First-principles data

When MoPdSe₄ (P2₁/c) is calculated with hybrid DFT (HSE06), the V/N is 19 Å³/atom.
We ran optPBE-vdW on HgF (I4/mmm) (at 1.5 GPa) and found that its V/N is 19 Å³/atom. Experimentally, HgF (I4/mmm) at ambient pressure has a volume of 18.25 Å³/atom (diffraction).
When Cd₅Pb₂S₆Se (R3m) is calculated with DFT (r2SCAN), the V/N is 28 Å³/atom.
We ran DFT (r2SCAN) on AgMnTiS₄ (Imma) (-3% biaxial strain in the (001) plane) and found that its V/N is 19 Å³/atom.
We ran DFT (PBEsol) on ordered Ga₀.₇₅Al₀.₂₅P₀.₂₅As₀.₇₅ (Pmm2) (-1.5% uniaxial strain along [100]) and found that its V/N is 22 Å³/atom.
When HgCr₂O₄ (I4₁/amd) (-3% biaxial strain in the (100) plane) is calculated with PET-OMat-S (machine-learned potential), the V/N is 12 Å³/atom. Measurements on unstrained HgCr2O4 (Fd-3m) find a volume of 11.53 Å³/atom (293 K, diffraction).
When NiPtF6 (R-3) is calculated with DFT (r2SCAN), the V/N is 12 Å³/atom. When NiPtF6 (R-3) is measured, the volume is 12.00 Å³/atom (diffraction).
When ordered Mg₀.₂₅Cd₀.₇₅S (I-42m) is calculated with DFT (r2SCAN), the V/N is 25 Å³/atom.
We ran GAM on AgBC4N4 (P-43m) (+1.6% biaxial strain in the (001) plane) and found that its V/N is 20 Å³/atom.
When B19 MoIr (Pmma) is calculated with DFT (PBEsol), the V/N is 15 Å³/atom. As measured, it has a volume of 14.64 Å³/atom (diffraction).
When GaAlSTeSe (P1) (-0.5% biaxial strain in the (100) plane) is calculated with DFT (r2SCAN), the V/N is 27 Å³/atom.
We ran DFT (PBEsol) on ordered CdHf₀.₅Zr₀.₅N₂ (Imma) (Imma order with 46% unlike pairs) and found that its V/N is 13 Å³/atom.
We ran SevenNet-l3i5+D3(BJ) (machine-learned potential) on CuNiSbS3 (P212121) (-1% biaxial strain in the (001) plane) (remark: doubtful: it relaxed to a cell whose proportions differ from the given one's by over 8%) and found that its V/N is 17 Å³/atom.
We ran MACE-MPA-0 (machine-learned potential) on TaW₅Mo (Fmm2) and found that its V/N is 16 Å³/atom.
We ran PBEsol+D3 on Cd₃Zn₃S₄Se₂ (C2/m) and found that its V/N is 18 Å³/atom.
When PtSiGe (Imma) is calculated with DFT (PBEsol), the V/N is 17 Å³/atom.
When CaK₂Se₂ (P-3m1) (-0.8% biaxial strain in the (10-10) plane) is calculated with DFT (PBEsol), the V/N is 30 Å³/atom.
We ran DFT (PBEsol) on Mn5FeC2 (Pmn21) (at 6 GPa) and found that its V/N is 9 Å³/atom.
When tetragonal CaTiO3 (I4/mcm) is calculated with MACE-MPA-0 (machine-learned potential), the V/N is 12 Å³/atom. Measurements on it find a volume of 11.76 Å³/atom (298 K, diffraction).
We ran PET-MAD-S 1.6 (machine-learned potential) on MgTe (F-43m) and found that its V/N is 34 Å³/atom. Experiment gives MgTe (P63mc) a volume of 32.42 Å³/atom (diffraction).
When Pb₄CdSe₂Te₃ (R3m) is calculated with DFT (r2SCAN), the V/N is 31 Å³/atom.
We ran DFT (r2SCAN) on BaNa2HfSe4 (I-42m) and found that its V/N is 30 Å³/atom.
When orthorhombic CaZrO₃ (Pnma) (+2.4% biaxial strain in the (010) plane) is calculated with rigid-ion Morse (force field), the V/N is 13 Å³/atom. Measurements on unstrained CaZrO3 (Pnma) find a volume of 12.87 Å³/atom (diffraction).
We ran hybrid DFT (HSE06) on NiAs-type AlAs (P63/mmc) (+2% uniaxial strain along [0001]) and found that its V/N is 18 Å³/atom. Measurements on unstrained AlAs (F-43m) find a volume of 22.67 Å³/atom (diffraction).